Computed values

Formula, Space group, Case, Functional, Remark, Computed VBM–CBM gap [eV], experimental value
ScIn₂YN₄, Pmm2, -, r2SCAN50, -, 4.52, -
Hf₃Zr₃FeSb₂, P6̄2m, -, HSE03+SOC, -, 0.00, -
ScMnSnN, P-6m2, -, HSE06 hybrid DFT, -, 0.00, -
α-quartz SiO2, P3221, -, HSE06 hybrid DFT, -, 7.78, "band gap 9.0 eV (quartz, approximate)"
In2BAl2P5, I-4m2, -, GW (G₀W₀@r2SCAN), -, 1.51, -
In₄SnC₂Se, P6̄m2, -, HSE06 hybrid DFT, -, 0.00, -
Cu₂MgSnSTe₃, Cm, -, DFT (PBEsol), -, 0.17, -
C₆H₁₁NSe₅, P1, -, r2SCAN+D3(BJ)-ATM, -, 1.66, -
MgCoIrSn, F4̄3m, biaxially strained by -3% in the (110) plane, PBEsol+DMFT, -, 0.00, -
CV₂, P3̄m1, biaxially strained by +1% in the (112̄0) plane, HSE06 hybrid DFT, -, 0.00, "unstrained VC0.5 (alloy, orthorhombic, Pbcn): band gap 0 eV (a metal, no gap)"
BaSrAl₂F₁₀, C2, cell parameters taken from BaSrGa₂F₁₀, rSCAN, -, 7.28, -
LiBi₄Nb₃O₁₄, C2/c, +4.5% [001]/[010] shear strain, DSH+SOC, -, 4.45, unstrained LiBi4Nb3O14 (C2/c): band gap 3.0 eV (UV-visible spectra)
ZrMo₂Se₄Te₂, Cm, biaxially strained by -1.5% in the (010) plane, DFT-LDA, doubtful: the gap is so narrow that the bands may be crossed or inverted, 0.03, -
tetragonal CaTiO₃, I4/mcm, "under uniaxial strain of +1.5% in the [110] direction, other dimensions fixed", HSE06 hybrid DFT, -, 3.76, CaTiO3 (Pnma): band gap 3.4 eV (n-type)
Zr₂MnIr₂NiAl₂, P4̄m2, -, HSE06 hybrid DFT, -, 0.00, -
C2H6N4Se2, P21/c, at 1.5 GPa, HSE06+D3, -, 2.04, -